| formula | space group | method | average volume per atom [Å3/atom] | measured |
|---|---|---|---|---|
| InAuMgCa | No. 12 | r²SCAN+SOC | 24 | - |
| IrFeYSi2 | No. 119 | r²SCAN | 16 | - |
| baria | No. 194 | r²SCAN | 25 | - |
| BaSbAsP | No. 8 | r²SCAN | 30 | - |
| PtRuBaO6 | No. 149 | r²SCAN | 15 | - |
| In5AlGa4P4Sb6 | No. 8 | PET-OMat-S (machine-learned potential) | 29 | - |
| Al2Cu5Si | No. 139 | PBEsol | 12 | - |
| GaAlMgGeN4 | No. 46 | r²SCAN | 11 | - |
| AuCu2Ba4 | No. 12 | PET-OMat-S (machine-learned potential) | 40 | - |
| InSiCN | No. 156 | PBE0 | 13 | - |
| LiCu2AgO4 | Pmm2 | SevenNet-l3i5 (machine-learned potential) | 12 | - |
| AlCuNiZr | No. 187 | EAM (force field) | 16 | - |
| FeScSi | No. 189 | PBEsol | 14 | - |
| GaIr2Sr2Si | No. 99 | PET-OMat-S (machine-learned potential) | 24 | - |
| Sn3HfBa4O12 | No. 166 | MACE-MPA-0 (machine-learned potential) | 16 | - |
| PtTiSO3 | No. 8 | SevenNet-0 (machine-learned potential) | 13 | - |
| Al3AuSc2 | No. 194 | r²SCAN | 18 | - |
| Ga2AlN3 | No. 36 | MACE-MPA-0 (machine-learned potential) | 11 | - |
| β-AgI | P63mc | PBEsol | 34 | volume = 34.03 Å³/atom (diffraction) |
| BaCaZn | P21/m | r²SCAN | 39 | - |
| Ta2W3 | R-3m | PBEsol | 16 | - |
| Cd4Mg2S4TeSe | No. 8 | r²SCAN | 27 | - |
| HfFePtAl | F-43m | r²SCAN | 15 | - |
| Al2InNAs2 | No. 8 | r²SCAN+D3(BJ) | 19 | - |